Simulation summary

Compound, Symmetry, Theory, Volume [Å³/atom], experimental value
Na₂Mn₂Ge₂O₇, P3̄1m, PBE+U, 12.9, -
RbF, F4̄3m, PBEsol, 29.3, RbF (Fm-3m): volume = 22.43 Å³/atom (diffraction)